Simulation summary

rVV10 predicts that C$_4$H$_{10}$O [P1] (P = 1.5 GPa) has a lattice constant a of 4.868 Å, a lattice constant c of 8.449 Å, a density of 1.207 g/cm³, a mean distance to the nearest neighbour of 1.086 Å, a shortest distance from C to its first shell of neighbours of 1.096 Å and a longest distance from C to its first shell of neighbours of 1.104 Å. Experimentally, C4H10O (P1) has a = 5.101, b = 5.531, c = 9.032 Å (110 K, powder X-ray diffraction, on the paper's own axes).

r2SCAN gives NaLi2WF6 [R-3] (remark: doubtful: a missing or small moment may come from starting with too little spin, or none) a volume of 11.9 Å³/atom.

HSE06 gives Y3Ni4Zn2 [C2/m] (on the lattice of Sc3Ni4Zn2) a density of states within about 0.2 eV of the Fermi level of 0.390 states/eV per atom.

PET-OMat-S (machine-learned potential) predicts that Bi$_2$Sr$_5$OTe [P4/mmm] has a volume of 34.1 Å³/atom.

PBEsol gives CdRhTe (cadmium rhodium telluride) [F-43m] an elastic constant C44 of 17.30 GPa, a Poisson's ratio (Hill average) of 0.410, a longitudinal speed of sound in a polycrystal of 3.886 km/s, a transverse speed of sound in a polycrystal of 1.514 km/s and an elastic Debye temperature of 185.2 K.

HSE06 predicts that MnPd intermetallic [P4/mmm] (+2% (001) biaxial strain) (remark: not the ground state) has a density of states within about 0.2 eV of the Fermi level of 0.314 states/eV per atom, a spin polarisation near the Fermi level of -18.55 % and a largest spin moment on one atom of 4.377 μB. Experiment gives unstrained MnPd (CuAuI type, P4/mmm) an ordered moment of 4.4 μB (for Mn, 298 K, neutron diffraction).

r2SCAN gives AgPtIn$_3$ intermetallic [P2/m] an energy of formation of -0.28 eV/atom.

rVV10 predicts that CClN [I4mm] has a computed band gap of 5.10 eV.

r2SCAN gives ZrBaGeO$_5$ [C2/c] an onset of strong absorption (10 per μm) of 5.255 eV, a reflectance at 589 nm of 10.66 %, a refractive index at 589 nm of 1.970, an extinction coefficient at 589 nm of 0.000, a refractive index at 193 nm of 2.251 and an extinction coefficient at 193 nm of 1.062.

GW (G0W0 from r2SCAN) gives Cu4CdSi2S7 [C2] a computed smallest direct gap of 1.930 eV.

optB88-vdW gives CsB$_3$S$_5$ [P1] (+3% uniaxial deformation along [100], cell otherwise fixed) (remark: doubtful) a hole mass (harmonic mean over directions) of 2.245 m_e.

LAK gives anticotunnite dilithium oxide (P = 16 GPa) a computed band gap of 8.72 eV. As measured, Li2O (Fm-3m) at ambient pressure has an optical gap of 6.6 eV (optical absorption).

r2SCAN gives HfAg$_3$ intermetallic [P4/nmm] a density of 11.23 g/cm³, a mean distance to the nearest neighbour of 2.919 Å, a lattice constant a of 3.037 Å, a lattice constant c of 16.09 Å and a mean distance from the Hf site to its 12 nearest neighbours of 3.036 Å.

PBEsol gives wolframite-type MnMoO4 [P2/c] (on the lattice of MgMoO4) a net moment of 0.83 μB/atom.

MACE-MPA-0 (machine-learned potential) gives Fe$_2$Au$_6$Ag intermetallic [C2/m] a volume of 16.8 Å³/atom.

r2SCAN+D3(BJ) gives TaSn$_3$S$_8$ (tantalum tin sulfide) [P-3m1] (-1.5% (0001) biaxial strain) a lattice constant a of 3.533 Å, a lattice constant c of 23.95 Å, a density of 5.088 g/cm³, a mean distance to the nearest neighbour of 2.526 Å, a shortest distance from Ta to its first shell of neighbours of 2.499 Å and a longest distance from Ta to its first shell of neighbours of 2.499 Å.

B3PW91 predicts that Ag2SnSSe2 [Cmc21] (+3.38% shear strain between [010] and [100]) has a computed band gap of 1.25 eV.

SevenNet-l3i5 (machine-learned potential) gives Fe$_4$CoGa$_5$ intermetallic [P4/mmm] (-1% (001) biaxial strain) an energy relative to the unstrained cell of 0.611 meV/atom and a mean in-plane stress, positive in tension of -0.782 GPa.

PET-OMat-S (machine-learned potential) predicts that Pb4SnS2Se3 [R3m] has an energy of formation of -0.53 eV/atom.

PBEsol predicts that TaMo$_2$ intermetallic [Fd-3m] has a density of states within about 0.2 eV of the Fermi level of 1.077 states/eV per atom, a shear modulus (Hill average) of 56.78 GPa, a Young's modulus (Hill average) of 158.4 GPa, an elastic constant C11 of 305.2 GPa, an elastic constant C12 of 222.6 GPa and an elastic constant C44 of 70.27 GPa.

HISS predicts that AgK$_5$O$_2$Te [P4/mmm] has a computed band gap of 3.05 eV.

PBEsol gives GaSeTe [P1] (remark: doubtful) a mean electron mass of 0.15 m_e.

PBEsol predicts that Al$_4$CuAgPtNi [Pmm2] has a density of states within about 0.2 eV of the Fermi level of 0.272 states/eV per atom.

PBEsol predicts that Sr4AgCu3 [Pmm2] has a computed band gap of 0.00 eV.

r2SCAN gives Fe$_4$N$_3$ (iron nitride) [I4/mmm] a density of states within about 0.2 eV of the Fermi level of 0.697 states/eV per atom, a spin polarisation near the Fermi level of -16.44 % and a largest spin moment on one atom of 2.734 μB.

optPBE-vdW gives molybdenum(IV) bromide (MoBr$_4$) [C2/m] (+1.6% uniaxial deformation along [001]) a net moment of 0.19 μB/atom.

LDA predicts that InMnGe (indium manganese germanide) [P4/nmm] has a net moment of 0.62 μB/atom.

MACE-MPA-0 (machine-learned potential) gives Ba2Y2O5 [C2/m] (remark: without LO-TO splitting) a top optical phonon of 483 cm-1.

vdW-DF2 predicts that SrScIr$_2$Ga$_2$ intermetallic [P-3m1] has an elastic constant C33 of 87.48 GPa, an elastic constant C44 of 26.82 GPa, a Poisson's ratio (Hill average) of 0.326, a longitudinal speed of sound in a polycrystal of 3.625 km/s, a transverse speed of sound in a polycrystal of 1.841 km/s and an elastic Debye temperature of 219.3 K.

PBEsol gives ordered In$_{0.25}$Ga$_{0.75}$P$_{0.25}$Sb$_{0.75}$ [Amm2] (+3% (100) biaxial strain) an energy relative to the unstrained cell of 16.12 meV/atom and a mean in-plane stress, positive in tension of 3.046 GPa.

SevenNet-l3i5 (machine-learned potential) predicts that V6NiPd [Pm-3] has a bulk modulus of 194 GPa.

MACE-MPA-0 (machine-learned potential) predicts that ordered K$_{0.5}$Na$_{0.5}$Mg$_{0.5}$Cd$_{0.5}$Bi [Pmm2] has an energy of formation of -0.36 eV/atom.